Calculated properties

[r2SCAN] BNaO5Te in Cc, monoclinic: V/N = 10.1 A^3/atom
[r2SCAN] Ca2EuN2 in P-3m1, trigonal: V/N = 17.9 A^3/atom
[HSE06] NaB3O5 in C2: V/N = 11.3 A^3/atom; vs expt.: NaB3O5 (P21/c): volume = 11.12 Å³/atom (diffraction)
[PBE] RhScTe in Pnma, orthorhombic: V/N = 19.8 A^3/atom
[r2SCAN+rVV10] Cl2ISb in P-1, triclinic: V/N = 34.8 A^3/atom
[r2SCAN+rVV10] Ag2PbTe2 in P-3m1: V/N = 28.1 A^3/atom
[r2SCAN] GaLiO2 in P3121, trigonal: V/N = 10.4 A^3/atom; vs expt.: GaLiO2 (Pna21): volume = 10.75 Å³/atom (diffraction)
[r2SCAN] Cd3CsNaS4 in R3m, rhombohedral: V/N = 26.9 A^3/atom